{"formula": "cubic SrTiO₃", "observed": "shear modulus = 115 GPa, Young's modulus = 285 GPa, C11 = 315.6 GPa (cubic, single crystal, 298 K), C12 = 102.7 GPa (single crystal, 300 K), C44 = 120.8 GPa (cubic perovskite, single crystal, 295 K, resonant ultrasound spectroscopy), Poisson's ratio = 0.226 (perovskite, 298 K, Hill average of single-crystal elastic constants, ultrasonic pulse)", "xc": "HSE06 hybrid DFT", "shear modulus (Hill average) [GPa]": 124.6, "Young's modulus (Hill average) [GPa]": 307.6, "elastic constant C11 [GPa]": 356.0, "elastic constant C12 [GPa]": 111.2, "elastic constant C44 [GPa]": 126.1, "Poisson's ratio (Hill average)": 0.234}
{"formula": "Cs₂TeCl₄I₂", "sg": "I4/m", "case": "neutral antisite Cl on the I sublattice, 36 atoms per supercell", "xc": "HSE06 hybrid DFT", "calculated widest gap near the Fermi level [eV]": 2.383, "calculated gap between filled and empty levels [eV]": 2.383}
{"formula": "Ti₄Ga₂CN", "sg": "P3̄m1", "case": "Pb replacing Ti (next to 3 C), 1 in every 16 substituted", "xc": "DFT-LDA", "density of states within about 0.4 eV of the Fermi level [states/eV per atom]": 0.432}
{"formula": "Nb₂Sn₃S₇Se₃", "sg": "Cm", "case": "sheet, 2L", "xc": "r2SCAN meta-GGA", "electron affinity [eV]": 5.58}
{"formula": "CaBiS₂Br", "sg": "C2/m", "case": "As replacing S (4-fold site), 1 in every 12 substituted", "xc": "r2SCAN meta-GGA", "substitution energy [eV]": 2.36}
{"formula": "Hf2V2C3N", "sg": "C2/m", "xc": "GGA-PBEsol", "density of states within about 0.4 eV of the Fermi level [states/eV per atom]": 0.394}
{"formula": "double perovskite Sr₂InNbO₆", "sg": "P2₁/c", "case": "(010) face, film 5.8 angstroms in thickness", "xc": "r2SCAN+D3(BJ)-ATM", "remark": "doubtful: it includes the strain energy of another functional's geometry", "surface energy [J/m2]": 1.24}
{"formula": "Ti4MoIr3", "sg": "I4/mmm", "xc": "MGGAC", "density of states within about 0.2 eV of the Fermi level [states/eV per atom]": 0.507}
{"formula": "WRh3Al2", "case": "(101) film, about 11 Å thick ({301} on the underlying tetragonal axes), with Co for the outermost Al", "xc": "r2SCAN meta-GGA", "net moment [μB/atom]": 0.24}
{"formula": "Sc₂Pd₂Ga", "sg": "Immm", "case": "(100) face, film 8.5 angstroms in thickness", "xc": "BEEF-vdW", "density of states within about 0.2 eV of the Fermi level [states/eV per atom]": 0.796}
{"formula": "Mg₃Cd₃S₂Se₄", "sg": "Cm", "case": "Br replacing Se (site 2 of 4), 1 in every 12 substituted", "xc": "r2SCAN meta-GGA", "lattice constant a [Å]": 15.64, "lattice constant b [Å]": 4.243, "lattice constant c [Å]": 10.06, "mean distance from the doped site to its 4 nearest neighbours [Å]": 2.844, "change in volume per atom [%]": 1.854}
{"formula": "CaV2Ga4", "sg": "I4/mmm", "case": "neutral Ca-on-Ga antisite, 28-atom cell", "xc": "GGA-PBEsol", "density of states within about 0.4 eV of the Fermi level [states/eV per atom]": 0.763}
{"formula": "IrGa₂O₆", "case": "(010) film, slab thickness of about 10 Å, indexed in the ordered cell, O atoms nearest the surface replaced with S", "xc": "HSE06 hybrid DFT", "remark": "doubtful", "ionization energy [eV]": 6.67}
{"formula": "ScCuOS", "sg": "R3̄m", "case": "(112̄0) face, film 9.0 angstroms in thickness", "xc": "HISS", "calculated smallest direct gap [eV]": 2.676}
{"formula": "InMnVF₆", "sg": "P312", "case": "(112̄0) face, film 8.2 angstroms in thickness", "xc": "HSE06 hybrid DFT", "electron affinity [eV]": 3.33}
{"formula": "Ni₃AuC", "sg": "Pm3̄m", "case": "Cu replacing Au, 1 in every 8 substituted", "xc": "GGA-PBEsol", "density of states within about 0.4 eV of the Fermi level [states/eV per atom]": 0.858, "largest spin moment on one atom [μB]": 0.000}